{"compound": "PbBi2ZrO6", "space_group": "I-42m", "method": "AM05", "calculated energy band gap [eV]": 0.17}
{"compound": "Li₂HfMoO₆", "space_group": "R3, No. 146", "method": "HSE06@PBE", "calculated energy band gap [eV]": 4.35}
{"compound": "ordered Ba₀.₅Sr₀.₅HfO₃", "space_group": "Amm2, No. 38", "method": "PBEsol", "remark": "doubtful: it includes the strain energy of another functional's geometry", "formation energy [eV/atom]": -3.38}
{"compound": "ordered Al₁.₇₅In₀.₂₅NP", "space_group": "Cm, No. 8", "system": "+3% biaxial strain in the (010) plane, other dimensions held", "method": "PET-MAD-S 1.6 (machine-learned potential)", "energy relative to the unstrained structure [meV atom⁻¹]": 25.34, "mean biaxial stress (tension positive) [GPa]": 8.239}
{"compound": "HfSnSSe₃", "space_group": "P3m1, No. 156", "system": "+2% biaxial strain in the (0001) plane", "method": "r2SCAN+D3(BJ)", "CBM effective mass [m0]": 0.44}
{"compound": "Ba₂OsAlSe₆", "space_group": "Fm-3m, No. 225", "method": "r²SCAN", "mass density [g/cm³]": 6.366, "mean distance to the closest neighbouring atom [angstrom]": 2.710, "unit-cell edge length a [angstrom]": 10.03, "mean Se-site bond distance (CN = 2) [angstrom]": 2.506}
{"compound": "zinc-blende AlSb", "method": "PBEsol", "isotropic shear modulus μ (Hill approximation) [GPa]": 29.17, "Hill-averaged Young's modulus [GPa]": 74.11, "elastic stiffness c11 [GPa]": 80.76, "elastic stiffness c12 [GPa]": 40.36, "elastic stiffness c44 [GPa]": 37.31, "experiment": "shear modulus 31.1 GPa (zincblende, isotropic polycrystal average), Young's modulus 79.4 GPa (zincblende, isotropic polycrystal average), C11 89.4 GPa (ZnS type, single crystal, adiabatic), C12 44.2 GPa (300 K), C44 40.76 GPa"}
{"compound": "K₂LuCuI₆", "space_group": "Fm-3m, No. 225", "method": "PET-OMat-S (machine-learned potential)", "cell volume per atom [Å³/atom]": 40.1}
{"compound": "L12 TaIr₃", "space_group": "Pm-3m, No. 221", "method": "PET-OMat-S (machine-learned potential)", "minimum optical phonon frequency ω_min at the Γ point (imaginary modes negative) [cm-1]": 120.7}
{"compound": "ZrSe₂", "space_group": "P-3m1, No. 164", "method": "rev-vdW-DF2", "isotropic shear modulus μ (Hill approximation) [GPa]": 23.71, "Hill-averaged Young's modulus [GPa]": 57.73, "elastic stiffness c11 [GPa]": 113.2, "elastic stiffness c12 [GPa]": 23.50, "elastic stiffness c13 [GPa]": 9.19}
{"compound": "CdGa₂PbO₆", "space_group": "R-3, No. 148", "system": "at 3 GPa", "method": "PBEsol", "directionally averaged hole effective mass (harmonic mean) [m0]": 2.191}
{"compound": "ferroelectric LiTaO₃", "method": "LDA", "cell volume per atom [Å³/atom]": 10.2, "experiment": "volume 10.56 Å³/atom (diffraction)"}